Calculated properties

Within r2SCAN meta-GGA, YThO2N (P3m1) is found to have an E_f of -3.14 eV per atom.
Within r2SCAN meta-GGA, BeTiN2 (Pna2_1) is found to have an E_f of -1.41 eV per atom.
Within r2SCAN+U+rVV10, Cu(BF4)F (C2/c) is found to have an E_f of -2.56 eV per atom.
RhIrTeO6 (P42nm) was studied in HSE06 hybrid DFT, where its E_f equals -0.85 eV per atom.
Within r2SCAN meta-GGA, HfTa3C2 (Pm) is found to have an E_f of -0.63 eV per atom.
MgAl2Zr7N11 (Cm) was studied in GGA-PBEsol, where its E_f equals -1.64 eV per atom.
Within rev-vdW-DF2, PdO2 (P-3m1) is found to have an E_f of -0.48 eV per atom.
Within r2SCAN meta-GGA, SrCN2 (Pnnm) is found to have an E_f of -0.98 eV per atom. In the lab, SrCN2 (phase not stated) shows a formation enthalpy of -72.5 kcal/mol (298 K).
Within r2SCAN+rVV10, Sb2S5 (P2_1/c) is found to have an E_f of -0.18 eV per atom.
ZnPtW2S8 (P42/mcm) was studied in HSE06+D3, where its E_f equals -0.39 eV per atom.
Within r2SCAN+rVV10, Sr3Hf2S7 (Pnma) (without spin polarization) is found to have an E_f of -2.14 eV per atom.
Within r2SCANh, delafossite AgScO2 (R-3m) is found to have an E_f of -2.52 eV per atom.
Within r2SCANh, C (Ia-3) is found to have an E_f of 0.83 eV per atom. Experimentally, C (diamond, Fd-3m) has a formation enthalpy of 0.4532 kcal/mol, or 0.01965 eV/atom (298 K, relative to graphite).
Within GGA-PBEsol, Ag3TeSe2 (Imm2) is found to have an E_f of 0.05 eV per atom.
gamma-Fe2SiO4 was studied in r2SCAN+U, where its E_f equals -2.19 eV per atom. Measurements on Fe2SiO4 (Fd-3m) find a formation enthalpy of -1471 kJ/mol (γ, 298 K).
Within HSE06+D3, Si6Sb3As (R3m) is found to have an E_f of 0.12 eV per atom.
Within r2SCAN meta-GGA, Ga3Rh5O12 (R3) is found to have an E_f of -1.32 eV per atom.
Ti3Nb2C3N2 (P-3m1) was studied in r2SCAN meta-GGA, where its E_f equals -1.21 eV per atom.
Within HSE06 hybrid DFT, LiNbO3 (P21212) is found to have an E_f of -2.61 eV per atom. When LiNbO3 (rhombohedral, R3c) is measured, the formation enthalpy is -1342 kJ/mol (powder, 298 K, oxide melt solution calorimetry with thermochemical cycle).
Fe4CoAlSi4 (P4mm) was studied in r2SCAN meta-GGA, where its E_f equals -0.32 eV per atom.
Within r2SCAN meta-GGA, VFeB3 (Cmcm) is found to have an E_f of -0.57 eV per atom.
Bi2S3 (Pnma) was studied in HSE06+D3, where its E_f equals -0.43 eV per atom. In the lab, it shows a formation enthalpy of -143.1 kJ/mol (bismuthinite).
Within r2SCAN meta-GGA, MgZn7Pd4O12 (P-4m2) is found to have an E_f of -1.36 eV per atom.
SiS2 (Pmc21) was studied in r2SCAN+rVV10, where its E_f equals -0.70 eV per atom. As measured, SiS2 (Ibam) has a formation enthalpy of -250 kJ/mol (298 K, thermochemical tables).
Hg2In4O2SeS4Cl2 (P1) was studied in r2SCAN+rVV10, where its E_f equals -0.97 eV per atom.
Within r2SCAN+rVV10, Pt3Hf4SnS16 (R-3m) is found to have an E_f of -1.13 eV per atom.
ZnBe15O16 (R3m) was studied in r2SCAN meta-GGA, where its E_f equals -2.85 eV per atom.
Sr2RhPd3Ge4 (P-4m2) was studied in r2SCAN meta-GGA, where its E_f equals -0.74 eV per atom.
TiNb2Sb (P42/mmc) was studied in r2SCAN+rVV10, where its E_f equals -0.38 eV per atom.
Zr3BSe2 (P63/mmc) was studied in r2SCAN meta-GGA, where its E_f equals -1.36 eV per atom.
ZrTiTe6 (Pm) was studied in r2SCAN+rVV10, where its E_f equals -0.70 eV per atom.
MnSeO4 (Cmcm) was studied in HSE06 hybrid DFT, where its E_f equals -1.17 eV per atom.